We ran r²SCAN+rVV10 shifted to the HSE06 gap on C10H17N3O6 in P-1, triclinic and found that its n(0) is 1.77, its ion-clamped dielectric constant is 3.12, its n(589 nm) is 2.11, its long-wavelength birefringence is 0.392, its optical anisotropy Δn (589 nm) is 1.252 and its direct optical absorption onset E_onset at 1 μm⁻¹ is 1.97 eV.
When Pb2MgPuO8 in Cmmm is calculated with r²SCAN shifted to the HSE06 gap, the n(0) is 2.19, the ion-clamped dielectric constant is 4.80, the n(589 nm) is 2.28, the long-wavelength birefringence is 0.205, the optical anisotropy Δn (589 nm) is 0.234 and the reciprocal dispersive power is 16.
We ran r²SCAN+rVV10 shifted to the HSE06 gap on ThAuTlTe3 in Cmcm, orthorhombic and found that its n(0) is 3.33, its ion-clamped dielectric constant is 11.1, its n(589 nm) is 4.22, its long-wavelength birefringence is 0.155, its optical anisotropy Δn (589 nm) is 0.305 and its direct optical absorption onset E_onset at 1 μm⁻¹ is 1.79 eV.
When PaTmPb2S6 in R3, rhombohedral is calculated with r²SCAN+rVV10 shifted to the HSE06 gap, the n(0) is 2.64, the ion-clamped dielectric constant is 7.00, the n(589 nm) is 2.86, the long-wavelength birefringence is 0.085, the optical anisotropy Δn (589 nm) is 0.102 and the reciprocal dispersive power is 9.1.
We ran r²SCAN+U shifted to the HSE06 gap on CrAl2O5 in C2/c, monoclinic and found that its n(0) is 2.19, its ion-clamped dielectric constant is 4.80, its n(589 nm) is 2.48, its long-wavelength birefringence is 0.226, its optical anisotropy Δn (589 nm) is 0.398 and its direct optical absorption onset E_onset at 1 μm⁻¹ is 2.22 eV.
We ran r²SCAN shifted to the HSE06 gap on Ni2In-type CaF2 in P63/mmc and found that its n(0) is 1.53, its ion-clamped dielectric constant is 2.33, its n(589 nm) is 1.53, its long-wavelength birefringence is 0.046, its optical anisotropy Δn (589 nm) is 0.047 and its reciprocal dispersive power is 95. Experimentally, CaF2 (Fm-3m) has a size of the birefringence of 0.0025 (evaporated film, from columnar microstructure, optic axis normal to film). Experimentally, CaF2 (fluorite, Fm-3m) has a refractive index of 1.43 (at 1000 nm) and an electronic permittivity of 2.05 (300 K, FT-IR reflectivity and transmittance with Lorentz fit).
We ran r²SCAN+rVV10 shifted to the HSE06 gap on C8H9NS in P21/c, monoclinic and found that its n(0) is 1.83, its ion-clamped dielectric constant is 3.35, its n(589 nm) is 1.89, its long-wavelength birefringence is 0.138, its optical anisotropy Δn (589 nm) is 0.154 and its reciprocal dispersive power is 21.
When TlBa2Cu2CmO7 in Pmm2, orthorhombic is calculated with r²SCAN shifted to the HSE06 gap, the n(0) is 2.37, the ion-clamped dielectric constant is 5.62, the n(589 nm) is 2.66, the long-wavelength birefringence is 0.210, the optical anisotropy Δn (589 nm) is 0.470 and the direct optical absorption onset E_onset at 1 μm⁻¹ is 2.19 eV.
When Al2EuAs2O7 in R32, rhombohedral is calculated with r²SCAN shifted to the HSE06 gap, the n(0) is 1.73, the ion-clamped dielectric constant is 2.99, the n(589 nm) is 1.77, the long-wavelength birefringence is 0.058, the optical anisotropy Δn (589 nm) is 0.055 and the reciprocal dispersive power is 19.
When KGdSe4 in P4/nbm is calculated with r²SCAN+rVV10 shifted to the HSE06 gap, the n(0) is 2.61, the ion-clamped dielectric constant is 6.83, the n(589 nm) is 2.92, the long-wavelength birefringence is 0.567, the optical anisotropy Δn (589 nm) is 0.801 and the direct optical absorption onset E_onset at 1 μm⁻¹ is 2.34 eV.
We ran r²SCAN shifted to the HSE06 gap + SOC on NaLi2AsI6 in R3 and found that its n(0) is 2.43, its ion-clamped dielectric constant is 5.89, its n(589 nm) is 2.72, its long-wavelength birefringence is 0.005, its optical anisotropy Δn (589 nm) is 0.016 and its reciprocal dispersive power is 5.0.
When CrRb2CsO4 in I-42m, tetragonal is calculated with r²SCAN+U shifted to the HSE06 gap, the n(0) is 1.73, the ion-clamped dielectric constant is 2.98, the n(589 nm) is 1.76, the long-wavelength birefringence is 0.011, the optical anisotropy Δn (589 nm) is 0.014 and the direct optical absorption onset E_onset at 1 μm⁻¹ is 2.57 eV.
We ran r²SCAN+rVV10 shifted to the HSE06 gap on AgRbI2 in Cmcm, orthorhombic and found that its n(0) is 1.95, its ion-clamped dielectric constant is 3.82, its n(589 nm) is 2.03, its long-wavelength birefringence is 0.035, its optical anisotropy Δn (589 nm) is 0.030 and its reciprocal dispersive power is 15.
When MgIn6Cl8 in R-3 is calculated with r²SCAN+rVV10 shifted to the HSE06 gap, the n(0) is 2.22, the ion-clamped dielectric constant is 4.95, the n(589 nm) is 2.40, the long-wavelength birefringence is 0.069, the optical anisotropy Δn (589 nm) is 0.136 and the reciprocal dispersive power is 8.1.
We ran r²SCAN+U shifted to the HSE06 gap on CoZnBi2O6 in R3, rhombohedral and found that its n(0) is 3.07, its ion-clamped dielectric constant is 9.44, its n(589 nm) is 2.62, its long-wavelength birefringence is 0.112, its optical anisotropy Δn (589 nm) is 0.186 and its direct optical absorption onset E_onset at 1 μm⁻¹ is 1.11 eV.
When C24H12F8I2N6O2 in P-1 is calculated with r²SCAN+rVV10 shifted to the HSE06 gap, the n(0) is 1.90, the ion-clamped dielectric constant is 3.60, the n(589 nm) is 2.01, the long-wavelength birefringence is 0.431, the optical anisotropy Δn (589 nm) is 0.534 and the direct optical absorption onset E_onset at 1 μm⁻¹ is 2.80 eV.
When Rb2LiPuCl6 in Fm-3m is calculated with r²SCAN+rVV10 shifted to the HSE06 gap, the n(0) is 1.64, the ion-clamped dielectric constant is 2.69, the n(589 nm) is 1.66, the reciprocal dispersive power is 55, the direct optical absorption onset E_onset at 1 μm⁻¹ is 4.32 eV and the calculated onset energy in excess of the band gap E_g is 0.61 eV.
When defect chalcopyrite In2ZnTe4 is calculated with r²SCAN+rVV10 shifted to the HSE06 gap, the n(0) is 2.94, the ion-clamped dielectric constant is 8.62, the n(589 nm) is 3.48, the long-wavelength birefringence is 0.056, the optical anisotropy Δn (589 nm) is 0.067 and the direct optical absorption onset E_onset at 1 μm⁻¹ is 1.79 eV.
When C13H9ClFNO in Cc, monoclinic is calculated with r²SCAN+rVV10 shifted to the HSE06 gap, the n(0) is 1.77, the ion-clamped dielectric constant is 3.15, the n(589 nm) is 1.82, the long-wavelength birefringence is 0.168, the optical anisotropy Δn (589 nm) is 0.193 and the reciprocal dispersive power is 22.
We ran r²SCAN shifted to the HSE06 gap on Pd4Ti3As4 in I-42m, tetragonal and found that its n(0) is 4.20, its ion-clamped dielectric constant is 17.7, its n(589 nm) is 6.13, its long-wavelength birefringence is 0.048, its optical anisotropy Δn (589 nm) is 0.159 and its direct optical absorption onset E_onset at 1 μm⁻¹ is 1.54 eV.
When Bi3PbMg5Li3 in R3m, rhombohedral is calculated with r²SCAN shifted to the HSE06 gap + SOC, the n(0) is 3.74, the ion-clamped dielectric constant is 14.0, the n(589 nm) is 3.91, the long-wavelength birefringence is 0.212, the optical anisotropy Δn (589 nm) is 0.012 and the direct optical absorption onset E_onset at 1 μm⁻¹ is 0.65 eV.
When SnGaBiO5 in C2/c, monoclinic is calculated with r²SCAN shifted to the HSE06 gap + SOC, the n(0) is 2.18, the ion-clamped dielectric constant is 4.74, the n(589 nm) is 2.28, the long-wavelength birefringence is 0.097, the optical anisotropy Δn (589 nm) is 0.100 and the reciprocal dispersive power is 15.
When IrInBa4O8 in Cmmm, orthorhombic is calculated with r²SCAN shifted to the HSE06 gap, the n(0) is 2.14, the ion-clamped dielectric constant is 4.56, the n(589 nm) is 2.27, the long-wavelength birefringence is 0.104, the optical anisotropy Δn (589 nm) is 0.139 and the direct optical absorption onset E_onset at 1 μm⁻¹ is 1.70 eV.
We ran r²SCAN+rVV10 shifted to the HSE06 gap on C15H11Br2MnN3 in C2/c and found that its n(0) is 1.85, its ion-clamped dielectric constant is 3.44, its n(589 nm) is 1.91, its long-wavelength birefringence is 0.385, its optical anisotropy Δn (589 nm) is 0.440 and its reciprocal dispersive power is 19.